crystal	symmetry	case	experiment	method	volume [Å³ per atom]
LaNi4Ag	F-43m	-	-	r²SCAN	14.7
cubic F6LuW	Fm-3m	-	-	PBEsol	18.0
tetragonal B2Nb3	P4/mbm	-	-	r²SCAN+SOC	12.7
columbite titanium(IV) oxide	-	-	TiO2 (P42/mnm): volume = 10.41 Å³/atom (diffraction)	PBEsol	10.2
hexagonal N2S2SiV2	P-6m2	-	-	LDA	11.1
rhombohedral RbSe2Yb	R-3m	-	-	PBEsol	28.7
rhombohedral Ag3CuSe2	R32	-1% biaxial strain in the (11-20) plane	-	r²SCAN	21.1
hexagonal zirconium dialuminide	P6222	-	-	r²SCAN+SOC	19.3
RuGe4	P3121	-	-	r²SCAN+rVV10	17.2
Ir2Cu3Al3	P3m1	-	-	LDA	13.8
monoclinic K2NiO4Pb	P2/m	spins ferromagnetic	-	r²SCAN+rVV10	13.8
orthorhombic Co5IrTi6	Immm	+1% uniaxial strain along [010]	-	PBEsol	13.1
tetragonal AlInTi2	P4/mmm	+0.8% biaxial strain in the (100) plane	-	r²SCAN	17.7
rhombohedral AgPt	R-3m	-	-	r²SCAN	16.1
tetragonal Ca2Ge3InIr4	P-4m2	-3.6% uniaxial strain along [001]	-	MACE-MPA-0 (machine-learned potential)	19.0
orthorhombic Ge2Si3	Imma	-1% biaxial strain in the (010) plane	-	Tersoff (force field)	20.7
orthorhombic AlAu5	Pmmn	-	-	MACE-MPA-0 (machine-learned potential)	17.6
tetragonal Au6TiZn	P4/mmm	-	-	LDA	16.2
cubic AsHf4Rh4Sb3	P-43m	-	-	r²SCAN	19.9
cubic wolfram	Im-3m	-1.5% uniaxial strain along [110]	unstrained W (Im-3m): volume = 15.85 Å³/atom (298 K, diffraction)	LDA	15.3
tetragonal NiPd4Pt5	P4/mmm	-	-	PET-OMat-S (machine-learned potential)	15.0
tetragonal Ba2Br2MgS2	I4/mmm	+2.4% biaxial strain in the (001) plane	-	r²SCAN+D4	30.0
monoclinic Au4V	C2/m	-	-	r²SCAN	17.0
tetragonal niobium(IV) oxide	I41/amd	+1.5% biaxial strain in the (001) plane	unstrained NbO2 (I41/a): volume = 11.69 Å³/atom (diffraction)	MACE-MPA-0 (machine-learned potential)	13.0
A15 CoV3	-	+1% uniaxial strain along [110]	-	HSE03	12.2
tetragonal hafnium germanate	I-4m2	-	HfGeO4 (I41/a): volume = 10.34 Å³/atom (diffraction)	r²SCAN	12.2
triclinic Cl6PtS2	P-1	at 2 GPa	-	r²SCAN+D3(BJ)	22.5
trigonal C4MoSiW2	P3m1	P3m1 order with 10% unlike pairs	-	PET-MAD-S 1.6 (machine-learned potential)	12.0
orthorhombic C4H10N2O4	P212121	-1.5% biaxial strain in the (001) plane	unstrained C4H10N2O4 (P212121): volume = 8.11 Å³/atom (diffraction)	MACE-MPA-0+D3(BJ) (machine-learned potential)	8.1
tetragonal CuInOTe	P4/nmm	-	-	PBEsol	17.8
tetragonal Al3FeMn2	P4/mmm	+1% biaxial strain in the (001) plane	-	PBEsol	12.3
hexagonal Al3Pd2Sc	P6/mmm	-	-	PBEsol	16.4